Crystal, Space group, expt., Method, Calculated band gap [eV]
ScLaO3, P21/m, ScLaO3 (Pnma): band gap 6.0 eV (onset of optical conductivity), DFT (PBEsol), 3.82
Al4Se3S, P3m1, -, HSE06 hybrid DFT, 1.79